{"formula": "Ag1 Ni1 Zr4", "sg": "P4/mcc, No. 124", "xc": "r²SCAN", "calculated electronic band gap [eV]": 0.00}
{"formula": "Al1 O6 Ta2", "sg": "P4_2/mnm, No. 136", "xc": "HSE", "calculated electronic band gap [eV]": 0.00}
{"formula": "Al4 Ge2 Rh1 Y2(100)", "sg": "I4/mmm, No. 139", "case": "4.2 Å film", "xc": "GGA-PBEsol", "calculated electronic band gap [eV]": 0.00}
{"formula": "cobalt metal(111)", "sg": "Fm-3m, No. 225", "case": "18.0 Å film", "measured": "bulk Co (A1, Fm-3m): band gap 0 eV (metallic, no gap)", "xc": "PBEsol+DMFT", "calculated electronic band gap [eV]": 0.00}
{"formula": "Cs1 Mo1 O3", "sg": "P2_1/m, No. 11", "xc": "HSE", "calculated electronic band gap [eV]": 2.98}
{"formula": "CaPtAs", "sg": "P-6m2", "measured": "CaPtAs (I41md): band gap 0 eV (a metal, no gap)", "xc": "HSE", "calculated electronic band gap [eV]": 0.00}
{"formula": "Ca3 O7 V2", "sg": "I4/mmm, No. 139", "xc": "HSE", "calculated electronic band gap [eV]": 0.00}
{"formula": "CoPt4", "case": "(10-11) film, about 7 Å thick ({733} on the underlying cubic axes), with Ni for the outermost Pt", "xc": "HSE", "calculated electronic band gap [eV]": 0.00}
{"formula": "Pb3S2Se", "sg": "P21/m", "xc": "GGA-PBEsol", "calculated electronic band gap [eV]": 0.19}
{"formula": "AgF2H", "sg": "R-3m", "case": "(11-20) surface, 5.5 Å film", "xc": "HSE06@PBE", "calculated electronic band gap [eV]": 4.07}
{"formula": "NaBeP", "sg": "P-6m2", "case": "(11-20) surface, 3.7 Å film", "xc": "HSE", "calculated electronic band gap [eV]": 1.74}
{"formula": "P1 S1 U1", "sg": "P4/nmm, No. 129", "measured": "band gap 0 eV (a metal, no gap)", "xc": "HSE", "calculated electronic band gap [eV]": 0.00}